Simulation summary

According to optB88-vdW, a substitutional Co impurity at the Ni site in MgTiNi4 (space group #216) (sublattice concentration 1/16) has an electronic density of states near the Fermi level (within about 0.4 eV) of 0.857 states/eV per atom.
According to r²SCAN, the (110) surface plane of CrIr5 (space group #38) (6.9 Å thin film) (remark: doubtful) has a net spin moment of 0.24 μ_B/atom.
According to rMS-RPBEl, a substitutional Lu impurity at the Au site in A15 Ta3Au (space group #223) (sublattice concentration 1/8) (remark: doubtful: it includes the strain energy of another functional's geometry) has a substitution energy E_sub of 1.75 eV.
According to GGA-PBEsol, Cu2SnSSe2 (space group #36) has an average volume per atom of 21.7 A^3/atom.
At the OFR2 level, Mg5PdAg4 (space group #123) (remark: doubtful: it includes the strain energy of another functional's geometry) shows a ΔH_f of -0.30 eV/atom.
At the GGA-PBEsol level, Nb2Co2In (space group #127) shows an electronic density of states near the Fermi level (within about 0.2 eV) of 0.729 states/eV per atom.
According to HISS, TbIr2Si2 (space group #139) has a net spin moment of 1.22 μ_B/atom.
According to HSE, the (100) surface of RuPS (space group P21/c) (10.7 Å film) has a calculated VBM–CBM gap of 0.95 eV.
According to HSEsol, the (10-11) surface plane of ilmenite-type zinc metagermanate (space group #148) (16.5 Å thin film) has a calculated VBM–CBM gap of 3.55 eV.
At the r²SCAN level, Ag3TeS3F (space group #160) shows an average volume per atom of 23.7 A^3/atom.
According to GGA-PBEsol, the (010) surface plane of titanium aluminide (space group #51) (9.7 Å thin film) has a work function Φ of 4.04 eV.
According to vdW-DF, a substitutional Sr impurity at the Ca site in scheelite-type calcium molybdate (space group #88) (dopant: Sr, 10%) has a calculated largest E_g near the Fermi energy of 3.536 eV and a calculated energy gap between occupied and unoccupied states of 3.536 eV. When undoped CaMoO4 (tetragonal scheelite, I41/a) is measured, the band gap is 3.79 eV (powder, UV-vis diffuse reflectance).